Calculated properties

We ran DFT (PBEsol) on ordered PdGe0.5Si0.5 (P2_1) (remark: doubtful: it relaxed to a cell whose proportions differ from the given one's by over 8%) and found that its density of states within about 0.2 eV of the Fermi energy is 0.301 states/eV per atom.
We ran DFT (PBEsol) on ordered In2S0.5Se2.5 (C2/m) and found that its density of states within about 0.2 eV of the Fermi energy is 0.104 states/eV per atom.
When Sr5Ag (P4/mmm) (+2% (100) biaxial strain, out-of-plane dimension fixed) is calculated with DFT (PBEsol), the density of states within about 0.2 eV of the Fermi energy is 1.011 states/eV per atom and the average in-plane stress (tensile positive) is 0.804 GPa.
When CoTiN2 (P3m1) is calculated with rVV10, the density of states within about 0.2 eV of the Fermi energy is 0.508 states/eV per atom and the avg. Fermi velocity vF is 2.837 10⁵ m/s.
When Zr2HfWN4 (C2/m) is calculated with DFT (PBEsol), the density of states within about 0.2 eV of the Fermi energy is 0.259 states/eV per atom.
We ran TM on TaPt3 (Pm-3m) (-1% biaxial strain in the (110) plane) and found that its density of states within about 0.2 eV of the Fermi energy is 1.224 states/eV per atom, its avg. Fermi velocity vF is 2.563 10⁵ m/s, its E_strained − E_unstrained is 3.207 meV atom⁻¹ and its average in-plane stress (tensile positive) is -3.333 GPa.
We ran hybrid DFT (HSE06) on Ta3W (Immm) ([100]–[010] shear strain: +1.8%) and found that its density of states within about 0.2 eV of the Fermi energy is 0.739 states/eV per atom, its avg. Fermi velocity vF is 5.779 10⁵ m/s, its E_strained − E_unstrained is 1.134 meV atom⁻¹ and its τ is 1.188 GPa.
We ran DFT (PBEsol) on Cu6GaSb (Pmm2) and found that its density of states within about 0.2 eV of the Fermi energy is 0.269 states/eV per atom, its arithmetic mean of the Voigt and Reuss shear moduli is 47.10 GPa, its Young's modulus E in the Hill approximation is 126.5 GPa, its Poisson's ratio (Hill) is 0.343, its polycrystalline longitudinal elastic wave velocity vl is 4.659 km/s and its isotropic aggregate VS is 2.280 km/s.
When AuAlO2 (I-42d) is calculated with N12, the density of states within about 0.2 eV of the Fermi energy is 0.403 states/eV per atom.
When MgMnIrPt (F-43m) is calculated with rMS-RPBEl (remark: not the ground state), the density of states within about 0.2 eV of the Fermi energy is 0.657 states/eV per atom, the avg. Fermi velocity vF is 3.213 10⁵ m/s, the degree of spin polarisation around EF is 61.56 % and the maximum spin magnetic moment on a single atom is 3.779 μ_B.
When CrB2 (R-3m) (+1.2% isotropic strain within the (10-10) plane) is calculated with LAK, the density of states within about 0.2 eV of the Fermi energy is 0.357 states/eV per atom.
When Sc4SbS3 (Pmm2) is calculated with r²SCAN-L, the density of states within about 0.2 eV of the Fermi energy is 0.518 states/eV per atom.
When Hf3VN (Pm-3m) is calculated with TM, the density of states within about 0.2 eV of the Fermi energy is 0.740 states/eV per atom.
We ran PBEsol+SOC on Fe3Sn (Pm-3n) and found that its density of states within about 0.2 eV of the Fermi energy is 0.679 states/eV per atom, its maximum spin magnetic moment on a single atom is 2.524 μ_B and its max. abs. orbital moment on a single atom is 0.079 μ_B. In the lab, Fe3Sn (P63/mmc) shows an ordered moment of 2.2 μB (for Fe, saturation magnetisation).
We ran HSEsol on SrAuIn3 (I4mm) and found that its density of states within about 0.2 eV of the Fermi energy is 0.296 states/eV per atom.
When Ag2Cu7 (P-31m) is calculated with PBEsol+SOC, the density of states within about 0.2 eV of the Fermi energy is 0.288 states/eV per atom.
We ran rMS-RPBEl on Sc2PtCu2 (I4/mmm) and found that its density of states within about 0.2 eV of the Fermi energy is 0.369 states/eV per atom.
We ran PBEsol+U+SOC on La3PbB (Pm-3m) and found that its density of states within about 0.2 eV of the Fermi energy is 0.457 states/eV per atom.
When TiTaRu2Ga4 (P4mm) (using the TiTaRu2Al4 cell parameters) is calculated with AM05, the density of states within about 0.2 eV of the Fermi energy is 0.676 states/eV per atom.
When PbSnBi2 (Fm-3m) is calculated with DFT (r2SCAN), the density of states within about 0.2 eV of the Fermi energy is 0.627 states/eV per atom and the avg. Fermi velocity vF is 10.82 10⁵ m/s.
When Sr3Al2Ge2 (Immm) (-1.5% isotropic strain within the (100) plane) is calculated with DFT (LDA), the density of states within about 0.2 eV of the Fermi energy is 0.294 states/eV per atom.
We ran DFT (PBEsol) on BaSrCrSnO6 (F-43m) (+1.5% isotropic strain within the (001) plane) and found that its density of states within about 0.2 eV of the Fermi energy is 0.486 states/eV per atom, its degree of spin polarisation around EF is 100 %, its maximum spin magnetic moment on a single atom is 1.918 μ_B, its E_strained − E_unstrained is 5.217 meV atom⁻¹ and its average in-plane stress (tensile positive) is 4.552 GPa.
When RhPt5 (P4/mmm) (+4.5% biaxial strain in the (001) plane) is calculated with r²SCAN-L, the density of states within about 0.2 eV of the Fermi energy is 1.844 states/eV per atom.
When CuAl3 (Pm-3m) is calculated with WC, the density of states within about 0.2 eV of the Fermi energy is 0.366 states/eV per atom and the avg. Fermi velocity vF is 12.18 10⁵ m/s.